Formula  Space group  Case  expt.  Functional  Calculated band gap [eV]
AgCl₅Cs₂FTl  I4mm, tetragonal  -  -  GW (G0W0 from HSE06)  1.9
SiO2  I41/amd  -  SiO2 (phase not stated): band gap 9.0 eV (indirect)  LC-ωPBE  14.4
RhPdZnGa  Cmm2  -  -  HSEsol  0.0
AlAs₂In₂P  Cm, monoclinic  -  -  hybrid DFT (HSE06)  1.4
Ba₂LaNbO₆  C2/m, monoclinic  +1% uniaxial strain along [100]  -  LC-ωPBE  10.1
Ni2AuGa  P4/mmm  +1.2% biaxial strain in the (001) plane  -  WC  0.0
SrHe2TiF6  Fm-3m  -  -  DFT (r2SCAN)  5.5
BiCa₄Cl₂P  P2/m, monoclinic  -  -  DSH  1.5
hexagonal lanthana  P3̄m1, trigonal  -0.75% uniaxial strain along [1-100]  unstrained La2O3 (P-3m1): band gap 5.5 eV  r²SCAN0  6.3
Al₃Nb₂  P4/m, tetragonal  -  -  HISS+SOC  0.0
Mg₅Se₃Te₂  Imm2, orthorhombic  -  -  evGW@r²SCAN  3.9
Cl₄In₂RbTl  P2/m, monoclinic  +1.2% biaxial strain in the (010) plane  -  DD-RSH-CAM  3.7
Cd₅S₃SeTe₂Zn  Cm, monoclinic  -  -  r²SCAN+D4  0.9
CaF₂ (calcium fluoride)  Fm3̄m, cubic  -1.5% uniaxial strain along [111]  unstrained CaF2 (Fm-3m): band gap 12.0 eV  r²SCAN+D3(BJ)  8.0
RbSeTl  R3m, rhombohedral  -  -  hybrid DFT (HSE06)  2.0
Cl₂LiRb  P4/nmm, tetragonal  +1.6% uniaxial strain along [001]  -  DD-r²SCANH+SOC  8.3
AuS₂Y  R3̄m, rhombohedral  -  -  hybrid DFT (HSE06)  2.8
AgAuRb₂Te₂  P6̄m2, hexagonal  -  -  AM05  0.0
Ga3PSb2  Imm2  on the lattice of In3PSb2  -  r²SCAN+D3(BJ)  0.0
SrSiO3  Pm-3m  at 10 GPa  -  TPSSh  4.8
antifluorite magnesium silicide  -  -1.5% biaxial strain in the (110) plane  unstrained Mg2Si (Fm-3m): band gap 0.77 eV (extrapolated to 0 K)  DFT (r2SCAN)  0.3
CdH₆MgSr  P312, trigonal  -  -  r²SCAN50  5.6
Ba₂CaGeTe₄  P2/m, monoclinic  -  -  DFT (PBEsol)  1.4
BaCa₄Zn  P4/mmm, tetragonal  -  -  hybrid DFT (HSE06)  0.0